{"compound": "TaWGe", "space_group": "P4/nmm", "method": "HSE06", "density of states N(E) averaged over approximately E_F ± 0.2 eV [states/eV per atom]": 0.537}
{"compound": "Ba2CdF6", "space_group": "P-3m1", "system": "on the lattice of Ba2MgF6", "method": "r²SCAN", "ε(0)": 11.7}
{"compound": "KB2SbO6", "space_group": "R-3", "method": "PBEsol", "bulk modulus K [GPa]": 61}
{"compound": "orthorhombic Al4NAs3", "space_group": "Pmm2, no. 25", "method": "HSE06", "computed E_gap [eV]": 0.00}
{"compound": "BiSb3P4S4", "space_group": "P1", "method": "r2SCAN+D3(BJ)", "CBM effective mass [m0]": 0.33}
{"compound": "ilmenite NiTiO3", "space_group": "R-3", "method": "r2SCAN+rVV10", "remark": "not the ground state", "highest spin magnetic moment among all atomic sites [μB]": 1.653, "lab value": "ordered moment = 2.3 μB (for Ni, neutron diffraction)"}
{"compound": "AgAlO2", "space_group": "P63/mmc", "system": "+2% uniaxial strain along [0001]", "method": "MS-PBEl", "V/N [Å³ per atom]": 11.4, "lab value": "unstrained AgAlO2 (P63/mmc): volume = 11.09 Å³/atom (diffraction)"}
{"compound": "tetragonal HfZrV2Si2 (hafnium zirconium vanadium silicide)", "space_group": "I4mm, no. 107", "system": "in the HfZrNb2Si2 lattice", "method": "PBEsol", "density of states N(E) averaged over approximately E_F ± 0.2 eV [states/eV per atom]": 0.616}
{"compound": "orthorhombic CuIr3 intermetallic", "space_group": "Cmmm, no. 65", "system": "-1.2% [100] uniaxial strain", "method": "PBEsol", "V/N [Å³ per atom]": 13.5}
{"compound": "monoclinic Sr2CdIn3 intermetallic", "space_group": "Cm, no. 8", "method": "PET-OMat-S (machine-learned potential)", "bulk modulus K [GPa]": 33}
{"compound": "ellisite (Tl3AsS3)", "method": "HSE06", "computed min. direct gap [eV]": 1.764}
{"compound": "Hf4RuCo", "space_group": "I422", "method": "RPA@r2SCAN", "formation energy per atom [eV per atom]": -0.29}
{"compound": "tetragonal W2Nb2Ge3Si5", "space_group": "P4mm, no. 99", "method": "HSE06", "density of states N(E) averaged over approximately E_F ± 0.4 eV [states/eV per atom]": 0.207}
{"compound": "triclinic RbCdSbBr3Cl3", "space_group": "P1, no. 1", "method": "optB88-vdW", "remark": "doubtful", "harmonic mean of the directional hole effective masses [m0]": 3.551}
{"compound": "cubic CaMgSi (calcium magnesium silicide)", "space_group": "F-43m, no. 216", "method": "PET-OMAD-S (machine-learned potential)", "V/N [Å³ per atom]": 24.9, "lab value": "CaMgSi (Pnma): volume = 22.68 Å³/atom (100 K, diffraction)"}
{"compound": "hexagonal SrTe (strontium telluride)", "space_group": "P63/mmc, no. 194", "system": "+2.4% [11-20] uniaxial strain", "method": "GW (G0W0 from r2SCAN)", "computed E_gap [eV]": 3.14, "lab value": "unstrained SrTe (Fm-3m): smallest direct gap = 3.6 eV (optical spectroscopy)"}
{"compound": "hexagonal Ti2S (titanium sulfide)", "space_group": "P63/mmc, no. 194", "system": "in the Ti2Se lattice", "method": "mBEEF", "density of states N(E) averaged over approximately E_F ± 0.2 eV [states/eV per atom]": 0.805}
{"compound": "tetragonal Pt2Pd3Li intermetallic", "space_group": "P4/mmm, no. 123", "method": "HSE06", "density of states N(E) averaged over approximately E_F ± 0.4 eV [states/eV per atom]": 0.792}
{"compound": "wurtzite ZnS", "system": "-4.5% uniaxial deformation along [1-100], cell otherwise fixed", "method": "WC", "computed min. direct gap [eV]": 2.133, "lab value": "unstrained ZnS (2H, P63mc): band gap = 3.91 eV (2 K, gap at Gamma)"}
{"compound": "hexagonal ZrAuAl intermetallic", "space_group": "P63/mmc, no. 194", "method": "HSE06", "computed E_gap [eV]": 0.00}
{"compound": "tetragonal LuZr2N3 (lutetium zirconium nitride)", "space_group": "I4/mmm, no. 139", "method": "r2SCAN-L", "V/N [Å³ per atom]": 12.4}
{"compound": "orthorhombic Mg3HgS4 (magnesium mercury sulfide)", "space_group": "Cmmm, no. 65", "system": "shear strain of +3.6% between the [100] and [010] directions", "method": "GLLB-SC", "computed E_gap [eV]": 1.13}
{"compound": "Sr2Ni2OSe2F2", "space_group": "I4/mmm", "system": "at 12 GPa", "method": "r²SCAN", "density of states N(E) averaged over approximately E_F ± 0.2 eV [states/eV per atom]": 0.490}
{"compound": "rhombohedral CuSnPTe", "space_group": "R3m, no. 160", "method": "MS-PBEl", "V/N [Å³ per atom]": 25.8}
{"compound": "B19′ NiTi", "system": "+2% [100] uniaxial strain", "method": "TASK", "density of states N(E) averaged over approximately E_F ± 0.2 eV [states/eV per atom]": 0.541, "average electron speed at the Fermi level [10⁵ m/s]": 3.186}
{"compound": "tetragonal Ru2NiGa intermetallic", "space_group": "P4/mmm, no. 123", "method": "PBEsol", "elastic tensor component C13 [GPa]": 221.7, "elastic tensor component C33 [GPa]": 321.8, "elastic tensor component C44 [GPa]": 174.2, "Poisson's ratio ν_H in the Hill approximation": 0.310, "longitudinal sound velocity v_l (polycrystalline) [km s⁻¹]": 6.099, "polycrystalline shear wave velocity [km s⁻¹]": 3.201}
{"compound": "La2O3", "space_group": "Pnma", "method": "r²SCAN", "lowest optical-branch frequency at the BZ center (negative for an imaginary mode) [cm-1]": 39.54, "relative permittivity ε_r (electronic contribution, averaged over directions)": 4.702, "mean long-wavelength refractive index": 2.168, "lab value": "La2O3 (P-3m1): electronic permittivity = 4 (refractive index squared); La2O3 (phase not stated): refractive index = 1.88 (at 525 nm, approximate, for 500-550 nm)"}
{"compound": "orthorhombic InGa2AlSb2As2", "space_group": "Amm2, no. 38", "method": "r²SCAN", "mean separation ⟨d⟩ between arsenic and its 4 closest neighbors [Å]": 2.550}
{"compound": "hexagonal Sb2Te", "space_group": "P-3m1, no. 164", "system": "+1.6% uniaxial deformation along [1-100], cell otherwise fixed", "method": "LDA", "computed E_gap [eV]": 0.00}
{"compound": "hexagonal Mo4AuC2As", "space_group": "P-6m2, no. 187", "system": "in the Ta4AuC2As lattice", "method": "PBEsol", "remark": "doubtful", "intrinsic resistivity at 300 K [μΩ·cm]": 105.0}
{"compound": "1T-CrS2", "method": "r²SCAN", "total magnetic moment per atom [μB/atom]": 0.71}
{"compound": "Cu2IrAg", "space_group": "P4/mmm", "method": "HSE06", "computed E_gap [eV]": 0.00}